DFT results

germanium diselenide (I4̄2d), palladium substitutional on germanium, 1-in-16 replacement by PBEsol -> substitution energy E_sub 1.8 eV
LaOH(110) (F4̄3m), 6.0 Å thick film by HSE12s -> theoretical direct band gap 4.048 eV
Se (Pm-3m) by LDA -> volume per atom 21 Å3/atom [observed: Se (P21/c): volume = 30.13 Å³/atom (diffraction)]
Fe₂Pt₅Ni₃ (P4/mmm) by PBEsol -> lowest zone-centre optic mode frequency (negative when imaginary) 47.34 cm-1
germanium telluride (P3m1), 2D sheet, 2 layers thick by r²SCAN (remark: doubtful) -> ionization potential (IP) 5.1 eV
K₂N₂Cl(010) (C2/m), 12.6 Å thick film by HSE06 -> theoretical bandgap energy 0.0 eV
AgCu₂(110) (I4/mmm), 3.8 Å thick film by HSE06 (remark: doubtful: it includes the strain energy of another functional's geometry) -> specific surface energy 1.1 J/m2
CaLa₃Fe₄O₁₂ (Pm) by PBEsol+DMFT -> largest paramagnetic-state d-shell local moment at long times 4.416 μB, highest instantaneous on-site magnetic moment of the d electrons 4.482 μB
Sc₆P₂Te₃S (P1̄), nitrogen substitutional on phosphorus, 1-in-6 replacement by PBEsol -> density of states within about 0.4 eV of the Fermi energy 0.421 states/eV per atom
perovskite SmRhO₃ by mBEEF (remark: doubtful: it includes the strain energy of another functional's geometry) -> ΔHf -2.2 eV atom⁻¹
Ti₂W₃C₂N₃ (P3m1), neutral tungsten-site vacancy (site 2 of 3), 40-atom supercell by PBEsol (remark: doubtful: the average over energy may be far from the value at the Fermi level itself, and can even change the other way) -> density of states within about 0.4 eV of the Fermi energy 0.404 states/eV per atom
Ba₃Ag₄In₂ (C2/m) by r²SCAN -> volume per atom 31 Å3/atom
RuCoNi₂(101̄0) (R3̄m), 6.6 Å thick film by HSE06 -> magnetic moment per atom 1.3 μB/atom
Fe₂Pd₂Ni₅ (C2/m) by r2SCAN+rVV10 -> magnetic moment per atom 1.2 μB/atom
Ba₄PdAu (C2/c) by SevenNet-l3i5 (machine-learned potential) -> volume per atom 49 Å3/atom
Hf₃P(100) (I4̄), 10.6 Å thick film by r2SCAN+SOC (remark: doubtful: it includes the strain energy of another functional's geometry) -> specific surface energy 2.1 J/m2